Computed values

At the AM05 level, Li8Ag [I4/mmm] shows a volume of 18 Å³/atom.
At the DFT-PBEsol level, B2 In1 O6 Tl1 [R-3] (-2% biaxial strain in the (11-20) plane) shows a volume of 11 Å³/atom.
At the PET-OMAD-S+D3(BJ) (machine-learned potential) level, Al1 Fe2 Ga1 H12 K2 [C2] shows a volume of 10 Å³/atom.
At the PET-OMat-S (machine-learned potential) level, Co2Ru4Ni6Cu3 [C2/m] (-2.25% uniaxial strain along [010]) shows a volume of 12 Å³/atom.
At the DFT-PBEsol level, In3 N7 Sc4 [I4/mmm] (I4/mmm order with 19% unlike pairs) shows a volume of 12 Å³/atom.
At the DFT-PBEsol level, Ag8 Cd1 [I4/mmm] shows a volume of 17 Å³/atom.
At the DFT-r2SCAN level, Hf1 La2 Sn2 [Immm] shows a volume of 30 Å³/atom.
According to r2SCAN+rVV10, Cl1 Ga1 N1 [C2/m] (remark: doubtful) has a volume of 26 Å³/atom.
According to DFT-PBEsol, Co1 H6 Li1 Pb1 [P3m1] has a volume of 9 Å³/atom.
According to DFT-r2SCAN, Ag1 I3 Pb1 [Cmcm] has a volume of 37 Å³/atom.
At the DFT-PBEsol level, Cd4 Hg2 S3 Se3 [P3m1] shows a volume of 27 Å³/atom.
According to PET-OMAD-S (machine-learned potential), Al1 Ga1 S1 Se1 Te1 [P1] (P1 order with 36% unlike pairs) has a volume of 26 Å³/atom.
At the SG4 level, Pb2Mg2SSe3 [P4mm] (+1.5% biaxial strain in the (110) plane) shows a volume of 25 Å³/atom.
At the BEEF-vdW level, As1 S1 Sc4 Se1 Te1 [Imma] (Imma order with 100% unlike pairs) shows a volume of 21 Å³/atom.
At the PBEsol+D3(BJ) level, Br2 Li5 N1 [Immm] shows a volume of 16 Å³/atom.
At the vdW-DF3-opt2 level, monoclinic indium tantalate shows a volume of 12 Å³/atom. Experiment gives InTaO4 (P2/c) a volume of 11.98 Å³/atom (diffraction).
At the PET-MAD-S 1.6 (machine-learned potential) level, BaSb3 [P21/c] (-3.6% biaxial strain in the (001) plane) shows a volume of 36 Å³/atom.
According to DFT-r2SCAN, As6 Ga7 Sb1 [R3m] has a volume of 24 Å³/atom.
At the r2SCAN+rVV10 level, ruthenium tetroxide (RuO4) [C2/c] shows a volume of 14 Å³/atom.
At the GFN1-xTB (tight binding) level, cobalt disilicide (CoSi2) [Pnnm] shows a volume of 14 Å³/atom. In experiments on CoSi2 (Fm-3m), the volume is 12.87 Å³/atom (diffraction).
According to DFT-r2SCAN, Cu1 La2 Ni4 Si3 [P-4m2] has a volume of 16 Å³/atom.
At the vdW-DF2 level, bcc phosphorus shows a volume of 18 Å³/atom. When P (Cmce) is measured, the volume is 19.03 Å³/atom (293 K, diffraction).
According to DFT (LDA), LaHfSbO6 [P312] has a volume of 14 Å³/atom.
At the DFT-PBEsol level, Bi1 In1 Ni3 Pd1 [P-6m2] shows a volume of 15 Å³/atom.
According to DFT (LDA), Al1 Ba2 Zn1 [Imm2] has a volume of 29 Å³/atom.
According to DFT-r2SCAN, F6 K1 Re1 [Fm-3m] (+3% uniaxial strain along [110]) has a volume of 23 Å³/atom.
At the DFT-HSE06 level, PtAl4Ge [P4/mmm] shows a volume of 18 Å³/atom.
At the r2SCAN+D4 level, Al3 As7 Ga3 In1 [R3m] (-1.5% biaxial strain in the (0001) plane) shows a volume of 23 Å³/atom.
According to PET-OMat-S (machine-learned potential), Be2 Hg3 Se2 Te3 [R3m] has a volume of 29 Å³/atom.
According to DFT-r2SCAN, Sr2MnZnO2SeS [P3m1] has a volume of 20 Å³/atom.
At the DFT-PBEsol level, Bi1 O6 Sb1 Sr2 [R-3] (at 8 GPa) shows a volume of 14 Å³/atom.
At the mBEEF level, Mg1 Na2 Se4 Si1 [I-42m] shows a volume of 27 Å³/atom.